Simulation summary

DFT-PBEsol run on LiCl (P6₃/mmc) (remark: doubtful: it includes the strain energy of another functional's geometry) finished: E − E_rocksalt = 105.4 meV/atom
DFT (LDA) run on TaGe (F4̄3m) finished: mean density of states in a window of roughly ±0.2 eV centred on EF = 0.845 states/eV per atom, mean Fermi speed = 3.774 10⁵ m/s, second-order elastic constant C11 = 116.7 GPa, second-order elastic constant C12 = 106.1 GPa, second-order elastic constant C44 = -17.93 GPa
WC run on orthorhombic LaTaO₄, +2.4% biaxial strain in the (001) plane finished: ΔE vs. the undeformed cell = 10.95 meV/atom, mean in-plane stress σ∥ (positive = tensile) = 5.389 GPa
DFT-PBE run on MgAu₄Sn (F4̄3m) finished: volume per atom = 20.6 Å³/atom
SevenNet-0 (machine-learned potential) run on Mg3P2 (Pn-3m), +0.75% biaxial strain in the (111) plane finished: volume per atom = 22.4 Å³/atom [experimental value: unstrained Mg3P2 (Pn-3m): volume 20.75 Å³/atom (diffraction)]
DFT-PBE run on double perovskite Ba₂CoWO₆, +1.5% biaxial strain in the (001) plane finished: calculated energy band gap = 0.00 eV [experimental value: unstrained Ba2CoWO6 (Fm-3m): band gap 2.46 eV (powder, diffuse reflectance)]
PBE+D3(BJ) run on fcc Cu finished: mean density of states in a window of roughly ±0.2 eV centred on EF = 0.295 states/eV per atom, mean Fermi speed = 11.03 10⁵ m/s, GH = 60.98 GPa, Hill-averaged Young's modulus = 162.8 GPa, second-order elastic constant C11 = 205.4 GPa, second-order elastic constant C12 = 144.1 GPa [experimental value: shear modulus 48.3 GPa (293 K, 99.9% purity), Young's modulus 117 GPa (bulk material), C11 170 GPa (fcc, single crystal, 298 K), C12 121 GPa (fcc, single crystal, 298 K)]
DFT-PBE run on SrGaSnH (P3m1) finished: lattice constant a = 4.488 Å, lattice parameter c = 5.181 Å, ρ = 5.091 g/cm3 [experimental value: a = 4.483, c = 5.191 Å (diffraction)]
DFT-PBEsol run on β-NaS (P6₃/mmc), -0.5% biaxial strain in the (0001) plane (remark: without LO-TO splitting) finished: highest Γ-point phonon frequency = 441 cm^-1 [experimental value: unstrained NaS (P63/mmc): highest zone-centre phonon 450 cm⁻¹ (powder, Raman)]
PET-OMat-S (machine-learned potential) run on Fe₂CoPt (Cmcm) finished: minimum optical phonon frequency ω_min at the Γ point (imaginary modes negative) = 65.42 cm^-1
PBE+D3(BJ) run on HfZrNbS₆ (P3m1) finished: volume per atom = 20.5 Å³/atom
DFT-PBEsol run on Nb₃TaO₈ (Cmmm) finished: calculated energy band gap = 0.00 eV
SCAN run on Cd₂SSe (Cm) finished: calculated energy band gap = 1.18 eV
DFT (LDA) run on hcp Ir (P63/mmc), +2% biaxial strain in the (0001) plane, other dimensions held finished: mean density of states in a window of roughly ±0.2 eV centred on EF = 1.221 states/eV per atom, ΔE vs. the undeformed cell = 29.77 meV/atom, mean in-plane stress σ∥ (positive = tensile) = 16.31 GPa
DFT-PBEsol run on chalcopyrite MgSiN₂ (remark: without LO-TO splitting) finished: highest Γ-point phonon frequency = 866 cm^-1 [experimental value: MgSiN2 (wurtzite-derived orthorhombic, Pna21): highest zone-centre phonon 1026 cm⁻¹ (powder, Raman)]
DFT-PBEsol run on Al3PAsSb (P3m1) (remark: without LO-TO splitting) finished: highest Γ-point phonon frequency = 414 cm^-1
MACE-MPA-0 (machine-learned potential) run on In₄AlP₂Sb₃ (R3m), +0.75% biaxial strain in the (0001) plane finished: ΔE vs. the undeformed cell = 0.977 meV/atom, mean in-plane stress σ∥ (positive = tensile) = 0.681 GPa
DFT-PBEsol run on NbVO₄ (I4₁md), -4.5% uniaxial strain along [001], other dimensions held finished: net magnetization = 0.28 Bohr magnetons per atom
PW91 run on rock-salt NbC (Fm3̄m) finished: mean density of states in a window of roughly ±0.2 eV centred on EF = 0.360 states/eV per atom, mean Fermi speed = 8.206 10⁵ m/s
PET-OMat-S+D3(BJ) (machine-learned potential) run on Hf₂S₃Se (P3m1) finished: second-order elastic constant C44 = 14.65 GPa, Poisson's ratio from the Hill-averaged bulk and shear moduli = 0.220
PET-OMat-S (machine-learned potential) run on ReRu9 (P-6m2) finished: volume per atom = 13.9 Å³/atom
PW91 run on GaAlN₂ (P3m1) finished: volume per atom = 11.4 Å³/atom
DFT-PBE run on TiVC₂ (R3̄m), -1% biaxial strain in the (11-20) plane finished: mean density of states in a window of roughly ±0.2 eV centred on EF = 0.412 states/eV per atom, mean Fermi speed = 4.100 10⁵ m/s, ΔE vs. the undeformed cell = 3.806 meV/atom, mean in-plane stress σ∥ (positive = tensile) = -6.375 GPa
DFT-PBEsol run on Re2S3Se, sheet (remark: doubtful) finished: vacuum work function = 4.32 eV